Computed values

[HSE06@PBE] ZnHgCdS3 (Imm2): computed electronic band gap = 1.73 eV
[HSE03] TiCoF6 (P4/mmm), P4/mmm ordering, 67% unlike pairs (remark: doubtful: the run may have ended in a false, metastable or unconverged electronic or spin state): maximum atom-resolved spin moment = 3.713 μB
[GGA-PBEsol] monoclinic cobalt monogermanide, biaxial ε_∥ = -0.8%, (001) plane: cell parameter a = 11.44 Å, lattice parameter b = 3.683 Å, c-axis length = 4.889 Å, crystallographic density D_x = 8.609 g/cc, nearest-neighbor distance averaged over all atoms = 2.355 Å, smallest first-neighbour distance of germanium = 2.337 Å [experimental value: CoGe (C2/m): a = 11.65, b = 3.807, c = 4.945 Å (on the paper's own axes); unstrained CoGe (Ni3Sn4 type, C2/m): density 8.24 g/cm³ (pycnometric)]
[PET-MAD-S 1.6 (machine-learned potential)] InCd2AgS4 (Pmn2_1): isotropic shear modulus μ (Hill approximation) = 13.56 GPa, VRH-averaged elastic modulus E = 37.72 GPa, Poisson's ratio (Hill) = 0.391, polycrystalline P-wave velocity = 3.978 km/s, polycrystalline shear wave velocity = 1.685 km/s, θ_D^el = 193.9 K